DFT results

In2GaAlSb4 (space group R3m) / SevenNet-l3i5 (machine-learned potential) (remark: without LO-TO splitting) / ω_max(Γ) 255 cm-1
HfNi3Zr2 (space group Amm2) / PET-OMat-S (machine-learned potential) (remark: without LO-TO splitting) / ω_max(Γ) 227 cm-1
zinc-blende ZnS (space group F-43m) / DFT (PBEsol) (remark: without LO-TO splitting) / ω_max(Γ) 279 cm-1; vs expt.: highest zone-centre phonon = 276.9 cm⁻¹ (inelastic neutron scattering at room temperature)
Bi6GaTl5 (space group I4/mmm) / PET-OMAD-S (machine-learned potential) (remark: without LO-TO splitting) / ω_max(Γ) 86 cm-1
AlAsP2Sb2 (space group P3m1) / MACE-MPA-0 (machine-learned potential) (remark: doubtful: it relaxed to a cell whose proportions differ from the given one's by over 8%; without LO-TO splitting) / ω_max(Γ) 379 cm-1
γ-MoC (space group P-6m2), +0.75% shear strain between [1-100] and [11-20] / PET-OMAD-S (machine-learned potential) (remark: without LO-TO splitting) / ω_max(Γ) 592 cm-1
As2Ga2In3P3 (space group R3m), at 2 GPa / SevenNet-0 (machine-learned potential) (remark: without LO-TO splitting) / ω_max(Γ) 333 cm-1
SnPb4CGe4 (space group R3m) / PET-OMAD-S (machine-learned potential) (remark: without LO-TO splitting) / ω_max(Γ) 439 cm-1